Computed values

Within PET-MAD-S 1.6 (machine-learned potential), a neutral sulfur vacancy (V_S) (site 2 of 3) in monoclinic Cd5S3Te2 [Cm] (30-atom cell, from the pure elements) is found to have a ΔE_f of 3.01 eV. Au substituting for Zn (site 3 of 5) in Ba2AgZn7 [P-4m2] (1 in 28) was studied in vdW-DF2, where its DOS near E_F (about ±0.4 eV) equals 0.620 states/eV per atom. A neutral hydrogen vacancy (V_H) (site 1 of 3) in orthorhombic CsB3H8 [Cmcm] (72-atom cell) was studied in HSE06, where its mean outward displacement of first-shell atoms from the defect site equals 0.037 Å and its maximum atomic displacement in the host lattice equals 0.839 Å. Within SevenNet-l3i5 (machine-learned potential), rhombohedral intermetallic SrMgPdAg [R3m] (remark: without LO-TO splitting) is found to have a highest optical phonon frequency at Γ of 236 1/cm. Within r²SCAN, antimony at the tellurium position (Sb_Te) in a sheet of HfZrS2Te2 (25% Sb) is found to have a thickness between the outermost atoms of 3.868 Å, a mean dopant–neighbour distance over the 3 closest atoms of 2.912 Å and a relative change in area per atom of -1.953 %. orthorhombic intermetallic Y3Sn7 [Cmmm] was studied in MS0 (remark: doubtful: it includes the strain energy of another functional's geometry), where its formation enthalpy equals -0.65 eV atom⁻¹. The (100) surface of orthorhombic hafnium iridium germanide (HfIrGe) [Pnma] (6.5 Å film) was studied in r²SCAN, where its γ_surf equals 1.95 J m⁻². Within LDA, a neutral antimony vacancy (V_Sb) (site 7 of 7) in monoclinic indium gallium aluminum antimonide (InGa5AlSb7) [Cm] (42-atom cell) is found to have a theoretical gap between the highest occupied and lowest unoccupied levels of 0.000 eV. A two-dimensional crystal of orthorhombic tin sulfide (SnS) [Cmc21] (2 layers) was studied in rVV10, where its VBM depth below vacuum equals 4.72 eV. When SnS (Pnma) is measured, the ionisation energy is 4.71 eV (single crystal, 300 K, XPS). A neutral germanium vacancy (V_Ge) in hexagonal calcium zinc germanide (CaZnGe) [P63/mmc] (24-atom cell) was studied in r²SCAN, where its DOS near E_F (about ±0.4 eV) equals 0.324 states/eV per atom. Within r²SCAN, a neutral titanium antisite on the palladium site (Ti_Pd) in cubic intermetallic TiPdNi4 [F-43m] (24-atom cell) is found to have a mean outward displacement of first-shell atoms from the defect site of 0.003 Å and a maximum atomic displacement in the host lattice of 0.121 Å. Within r²SCAN, orthorhombic zinc telluride (ZnTe) [Pmmn] is found to have a formation enthalpy of -0.47 eV atom⁻¹. As measured, ZnTe (F-43m) has a formation enthalpy of -28.1 kcal/mol (298 K). A neutral W vacancy (site 6 of 6) in ZrTaW14 [Cmmm] (32-atom cell, from the pure elements) was studied in HSE06 (remark: doubtful: it includes the strain energy of another functional's geometry), where its ΔE_f equals 4.19 eV. orthorhombic intermetallic LiLaSn2 [Cmcm] was studied in r²SCAN, where its lattice parameter a equals 4.627 Å, its b lattice parameter equals 19.26 Å and its lattice parameter c equals 4.545 Å. A neutral Ti-on-Ta antisite (site 3 of 3) in Ta3TiC3Si [Cm] (24-atom cell, from the pure elements) was studied in r²SCAN (remark: doubtful: it includes the strain energy of another functional's geometry), where its ΔE_f equals -0.58 eV. Within HSE06, indium at the cadmium position (In_Cd) (next to 3 S and 1 Te) in trigonal Mg3Cd3STe5 [P3m1] (1 in 12) (remark: doubtful) is found to have a theoretical maximum bandgap in the neighbourhood of the Fermi energy of 0.406 eV, a total spin moment m_s of the cell of 0.500 μ_B and a largest single-site spin moment (m_max) of 0.151 μ_B. As substituting for S (site 1 of 3) in Ag2CdSiS4 [Pmn21] (1 in 16) was studied in PET-OMat-S (machine-learned potential), where its substitution energy equals 1.63 eV. trigonal tantalum niobium molybdenum phosphide (TaNbMo2P4) [P3m1] was studied in MACE-MPA-0 (machine-learned potential), where its G_H equals 129.3 GPa, its Young's modulus E in the Hill approximation equals 323.8 GPa, its single-crystal elastic constant C11 equals 349.1 GPa, its single-crystal elastic constant C12 equals 135.0 GPa, its single-crystal elastic constant C13 equals 144.4 GPa and its single-crystal elastic constant C33 equals 424.7 GPa. Within HSE06, Ti2MoN3 [P4/mmm] is found to have a theoretical energy band gap of 0.00 eV. A two-dimensional crystal of monoclinic tin selenide (SnSe) [P21/m] (1 layer) was studied in rVV10 (remark: doubtful: the cells may differ in a second way, such as a distortion that only some of them made, so their differences needn't come from the stated change), where its average electron effective mass equals 0.11 m₀. The (100) surface of tetragonal uranium ruthenium silicide (URu2Si2) [I4/mmm] (6.2 Å film) was studied in LDA (remark: not the ground state; doubtful: it includes the strain energy of another functional's geometry), where its γ_surf equals 2.64 J m⁻². BaGeOsO6 [P312] was studied in PBEsol, where its DOS near E_F (about ±0.4 eV) equals 0.573 states/eV per atom. Within HSE06, cadmium at the scandium position (Cd_Sc) in cubic ScN (1 in 27) is found to have a theoretical maximum bandgap in the neighbourhood of the Fermi energy of 1.125 eV and a theoretical gap between the highest occupied and lowest unoccupied levels of 0.000 eV. Experimentally, undoped ScN (rock salt, Fm-3m) has a band gap of 1.2 eV (ARPES). A neutral tellurium antisite on the sulfur site (Te_S) (site 1 of 2) in triclinic Pb8S4Se3Te [P-1] (32-atom cell) was studied in r²SCAN, where its mean outward displacement of first-shell atoms from the defect site equals 0.151 Å and its maximum atomic displacement in the host lattice equals 0.170 Å. A sheet of PtPd2Te3Se3 [R3] (2 layers) was studied in r²SCAN+rVV10 (remark: doubtful), where its work function φ equals 4.52 eV. a (100)-oriented tetragonal intermetallic MgZr2In surface [I4/mmm] (10.9 Å film) was studied in r²SCAN, where its work function φ equals 3.87 eV. A (100)-oriented film of intermetallic YZnSn2 (about 9 Å thick) was studied in SG4, where its work function φ equals 3.77 eV. Within mBEEF, the (100) surface of NiAl2 [I4/mmm] (6.0 Å film) is found to have a work function φ of 4.59 eV. A neutral nitrogen vacancy (V_N) (site 3 of 3) in triclinic K2FeCuC6N6 [P-1] (32-atom cell) was studied in rev-vdW-DF2+U, where its total spin moment m_s of the cell equals 0.999 μ_B and its largest single-site spin moment (m_max) equals 0.719 μ_B. Within PBEsol, cubic titanium manganese antimonide (TiMn2Sb) [Fm-3m] is found to have a DOS near E_F (about ±0.2 eV) of 0.735 states/eV per atom, an average electron speed at the Fermi level of 2.156 10⁵ m/s, a spin polarization near the Fermi level of -61.90 %, a G_H of 109.4 GPa, a Young's modulus E in the Hill approximation of 279.3 GPa and a single-crystal elastic constant C11 of 330.3 GPa. The (110) surface of tetragonal silver zinc telluride (AgZnTe2) [I-42d] (6.6 Å film) was studied in PBEsol+D3, where its work function φ equals 5.48 eV. Within PBEsol, cubic cesium tantalum iodide (Cs2TaI6) [Fm-3m] is found to have a DOS near E_F (about ±0.4 eV) of 0.707 states/eV per atom.